With PBE, we obtain for sodium nitrate (#160) a formation energy from the elements of -0.91 eV/atom. Measurements on NaNO3 (soda niter, R-3c) find a formation enthalpy of -111.82 kcal/mol, or -0.9698 eV/atom. Calculations on ThTe2I2 (C2/m) with r2SCAN+rVV10 yield a formation energy from the elements of -1.17 eV/atom. With r2SCAN, we obtain for RbCuAlF6 (#99) a formation energy from the elements of -2.99 eV/atom. With PBE, we obtain for Y2RhPt5 (P4/mmm) a formation energy from the elements of -0.90 eV/atom. Calculations on Zn2SnS4 (#74) with r2SCAN+rVV10 yield a formation energy from the elements of -0.70 eV/atom. Calculations on NaLiTa2O6 (#71) with PBEsol yield a formation energy from the elements of -2.71 eV/atom. With r2SCAN+U, we obtain for KCaMoF5 (#47) a formation energy from the elements of -3.12 eV/atom. Calculations on YIrGa2 (#63) with PBE yield a formation energy from the elements of -0.75 eV/atom. With PBE, we obtain for EuPt2In (#194) a formation energy from the elements of -0.77 eV/atom. With r2SCAN, we obtain for Hf3Os3Be2Si (#189) a formation energy from the elements of -0.68 eV/atom. With PBE, we obtain for HfO2 (P42/nmc) a formation energy from the elements of -3.41 eV/atom. Experiment gives HfO2 (monoclinic, P21/c) a formation enthalpy of -3.9547 eV/atom (298 K). With PBE, we obtain for La3B12O2 (#139) a formation energy from the elements of -0.87 eV/atom. Calculations on SrNi2O5 (#2) (non-spin-polarized) with r2SCAN+rVV10 yield a formation energy from the elements of -1.58 eV/atom. With r2SCAN+U, we obtain for Lu2Cr3O12 (#155) a formation energy from the elements of -2.36 eV/atom. With PBE, we obtain for ramsdellite-type titanium dioxide a formation energy from the elements of -3.00 eV/atom. Experiment gives TiO2 (phase not stated) a formation enthalpy of -944.7 kJ/mol (298 K). With r2SCAN, we obtain for TlAgO2F2 (#2) a formation energy from the elements of -0.93 eV/atom. With PBE, we obtain for YRe4B4 (#86) a formation energy from the elements of -0.37 eV/atom. Calculations on BeSiO3 (#138) with HSE06 yield a formation energy from the elements of -2.72 eV/atom. Calculations on PbBi2Te2S2 (#166) with rev-vdW-DF2 yield a formation energy from the elements of -0.39 eV/atom. With r2SCAN, we obtain for chromium(III) sulfide (#70) a formation energy from the elements of -1.02 eV/atom. In the lab, Cr2S3 (phase not stated) shows a formation enthalpy of -110 kcal/mol, or -0.954 eV/atom (298 K). With PBE, we obtain for LaCoSn (#129) a formation energy from the elements of -0.45 eV/atom. With r2SCAN+rVV10, we obtain for KCo2As2 (#139) a formation energy from the elements of -0.37 eV/atom. With r2SCAN, we obtain for GaAlAs2 (R3m) a formation energy from the elements of -0.54 eV/atom. With r2SCAN+U, we obtain for NaMoO2 (#166) a formation energy from the elements of -1.98 eV/atom. Calculations on alpha-uranium disilicide with PBE yield a formation energy from the elements of -0.34 eV/atom. Measurements on it find a formation enthalpy of -131 kJ/mol (direct-reaction calorimetry). With r2SCAN+rVV10, we obtain for Cs2InAsCl6 (#225) a formation energy from the elements of -1.54 eV/atom. Calculations on Lu3GaO6 (#146) with HSE06 yield a formation energy from the elements of -3.15 eV/atom. With r2SCAN+U, we obtain for KCaCrF6 (#146) a formation energy from the elements of -3.47 eV/atom. Calculations on FeNiP (#189) with r2SCAN yield a formation energy from the elements of -0.38 eV/atom. Calculations on Ti3Fe2RuGe3 (#38) with r2SCAN yield a formation energy from the elements of -0.56 eV/atom. Calculations on TaRhSi (#189) with r2SCAN yield a formation energy from the elements of -0.78 eV/atom. With r2SCAN+rVV10, we obtain for AgHgSCl (Pmma) a formation energy from the elements of -0.47 eV/atom.